First-principles data

compound, symmetry, case, method, remark, result, experimental value
Ni2Co2GeSi3, "Pm, monoclinic", "Si_Ge⁰, supercell size: 32 atoms", LDA, -, density of states within about 0.4 eV of the Fermi level 0.363 states/eV per atom, -
cubic SrTiO3, Pm-3m, "As substituting for Ti, 1 in 8", r2SCAN, doubtful: the cell's symmetry or starting geometry may have kept it from a lower structure, calculated widest gap near the Fermi level 2.478 eV; calculated gap between filled and empty levels 0.000 eV, "undoped SrTiO3 (perovskite, Pm-3m): band gap = 3.25 eV (ellipsometry)"
TiNbMo4Ru2, R-3m, "(11-20) surface, 11.0 Å film", HISS, doubtful: it includes the strain energy of another functional's geometry, surface energy 2.80 J/m2, -
NiPt2Cs2Se4, "Fmmm, orthorhombic", "Va_Cs⁰, 36-atom simulation cell, with respect to the elemental phases", HSE06, doubtful: it includes the strain energy of another functional's geometry, formation energy 2.91 eV, -
MoWSi2, "P4mm, tetragonal", "(110) face, film 6.7 angstroms in thickness", HSEsol, doubtful: it includes the strain energy of another functional's geometry, surface energy 2.62 J/m2, -
YScPd2, P4/mmm, -, PBEsol, -, density of states within about 0.2 eV of the Fermi level 0.662 states/eV per atom; mean Fermi velocity 5.647 10⁵ m/s, -
HfFe6Ga6, Immm, "neutral Ga vacancy (site 3 of 3), 26-atom cell, from the pure elements", PBEsol, -, formation energy 2.84 eV, -
VNbO5, "Pnma, orthorhombic", "P_O (site 4 of 4), 1 of 20 replaced", r²SCAN+D3(BJ), -, substitution energy 5.41 eV, -
Hf2S, P63/mmc, "(11-20) surface, 10.0 Å film", PBEsol, -, work function 3.47 eV, -
La2Au4AgGe3, P-4m2, "neutral Ge vacancy (5-fold site), 30-atom cell", HISS, -, density of states within about 0.4 eV of the Fermi level 0.339 states/eV per atom, -
Sc2FeCo3, P63/mmc, "(10-10) surface, 4.2 Å film", HSE06, -, density of states within about 0.2 eV of the Fermi level 0.322 states/eV per atom; spin polarisation near the Fermi level -8.84 %; largest spin moment on one atom 2.935 μB, -
SrSbS2I, "P2_1/m, monoclinic", -, HSE06, -, calculated band gap 2.53 eV, -
Zn3CdSe2Te2, "Cm, monoclinic", "(010) face, film 10.5 angstroms in thickness", HISS, doubtful: it includes the strain energy of another functional's geometry, surface energy 0.28 J/m2, -
AgTiZr, "Cm, monoclinic", -, PET-OMat-S (machine-learned potential), -, volume 19.4 Å³/atom, -
Co2Pt2NiAl, C2/m, -, PBEsol, -, bulk modulus 225 GPa, -
RuTa2, "P4/mmm, tetragonal", "(110) face, film 6.7 angstroms in thickness", HSE06, doubtful, density of states within about 0.2 eV of the Fermi level 0.697 states/eV per atom, -
ZnMn6GeN2, "P4/mmm, tetragonal", "Co_Zn, 1 of 4 replaced", r2SCAN, doubtful, density of states within about 0.4 eV of the Fermi level 0.453 states/eV per atom; spin polarisation near the Fermi level -42.04 %; net spin moment of the cell 59.34 μB; largest spin moment on one atom 3.358 μB, -
SnEuF7, "P2_1, monoclinic", "(100) face, film 11.8 angstroms in thickness", HSE06, doubtful: it includes the strain energy of another functional's geometry, surface energy 0.72 J/m2, -
Cu8Ir, "I4/mmm, tetragonal", "(100) face, film 7.6 angstroms in thickness", r2SCAN, -, work function 4.45 eV, -
AlLa2Si, "P2_1/m, monoclinic", -, LDA, -, density of states within about 0.2 eV of the Fermi level 0.963 states/eV per atom, -
μ-phase Ni7Ta6, -, -, EAM (force field), -, lowest optical phonon at the zone centre (negative if imaginary) 51.73 cm⁻¹, -
Ir6Co2RhTi3, "P2/m, monoclinic", -, r2SCAN, -, shear modulus (Hill average) 160.7 GPa; Young's modulus (Hill average) 407.3 GPa; energy of mixing from Ti3RhCo8 and Ti3RhIr8 in the P2/m structure 11.10 meV/atom; Poisson's ratio (Hill average) 0.267; longitudinal speed of sound in a polycrystal 5.725 km/s; transverse speed of sound in a polycrystal 3.226 km/s, -
Sn6V6La, "P6/mmm, hexagonal", "Sb_Sn (site 1 of 3), 1 of 18 replaced", mBEEF, -, density of states within about 0.4 eV of the Fermi level 0.609 states/eV per atom, -
AlFeMgO4, "Imma, orthorhombic", "Fe_Mg⁰, 28-atom simulation cell, with respect to the elemental phases", HSE06, doubtful: it includes the strain energy of another functional's geometry, formation energy 2.84 eV, -
AsTeS2, "P1, triclinic", -, SCAN+rVV10, -, calculated widest gap near the Fermi level 1.087 eV; calculated gap between filled and empty levels 1.087 eV, -
Ni3Co, "Imm2, orthorhombic", "(100) face, film 7.3 angstroms in thickness", HSE06, -, calculated band gap 0.00 eV, -
PbIn7O12, "P1, triclinic", closely spaced impurity pair, r2SCAN, -, shortest distance between the two Pb atoms 3.495 Å, -
AlScN2, "R3m, rhombohedral", -, HSE06, -, calculated widest gap near the Fermi level 3.953 eV; calculated gap between filled and empty levels 3.953 eV, -
Cu4Ni, "I4/m, tetragonal", "(110) face, film 7.9 angstroms in thickness", r2SCAN, -, work function 4.45 eV, -
CoFe2, "I4/mmm, tetragonal", -, HSE12s, -, calculated band gap 0.00 eV, -
L12 Al3U, -, -, HSE06, not the ground state, calculated band gap 0.00 eV, "band gap = 0 eV (a metal, no gap)"
Mg2SSe, "I-42d, tetragonal", "(110) face, film 6.1 angstroms in thickness", HISS, -, calculated band gap 4.17 eV, -